[DFT-HSE06] Co₃IrSb₄Te₄ (space group R3): enthalpy of formation = -0.29 eV atom⁻¹
[DFT-HSE06] ZrPdNiSn (space group F-43m) (remark: without LO-TO splitting): highest-frequency Γ mode without LO–TO splitting = 178 cm-1
[r²SCAN+SOC] CaPd₂Ga₃ (space group P6/mmm): calculated bandgap energy = 0.00 eV
[DFT-PBEsol] ZrRuPtZn (space group Pmmm) (remark: without LO-TO splitting): highest-frequency Γ mode without LO–TO splitting = 222 cm-1
[OFR2] WC-type zirconium monotelluride, +1.5% uniaxial strain along [11-20]: DOS near EF (about ±0.2 eV) = 0.154 states/eV per atom, Fermi velocity averaged over the Fermi surface = 2.660 10⁵ m/s, strain energy per atom = 1.429 meV atom⁻¹, stress along the uniaxial loading direction (positive for tension) = 1.335 GPa
[HSE12] Ba2TaO4 (space group I4/mmm), at 2 GPa: DOS near EF (about ±0.2 eV) = 0.207 states/eV per atom
[TM] SnB₂TiS₆ (space group R-3), +1% biaxial strain in the (0001) plane: calculated bandgap energy = 0.24 eV
[DFT (LDA)] RbH (space group P63/mmc): calculated bandgap energy = 2.28 eV; vs experiment: RbH (Fm-3m): optical gap = 4.91 eV (at an unstated temperature, by optical transmission)
[DFT-PBEsol] TaSi (space group P-6m2) (remark: without LO-TO splitting): highest-frequency Γ mode without LO–TO splitting = 417 cm-1
[DFT (LDA)] ordered AlP₀.₅Sb₀.₅ (space group Cm): enthalpy of formation = -0.35 eV atom⁻¹
[DFT-PBEsol] Ag4Al (space group C2/m): longitudinal acoustic velocity (polycrystalline average) = 4.051 km s⁻¹, polycrystalline transverse sound velocity = 1.657 km s⁻¹, Debye characteristic temperature from elastic data = 220.2 K
[r²SCAN+SOC] Lu2NS (space group R3m): atomic volume = 16.3 Å³/atom